First-principles data

In the lab, KMgF3 (Pm-3m) shows a bulk modulus of 71.2 GPa (cubic perovskite, high-pressure synchrotron powder x-ray diffraction). At the SevenNet-l3i5 (machine-learned potential) level, perovskite potassium magnesium trifluoride shows a compression modulus of 66 GPa.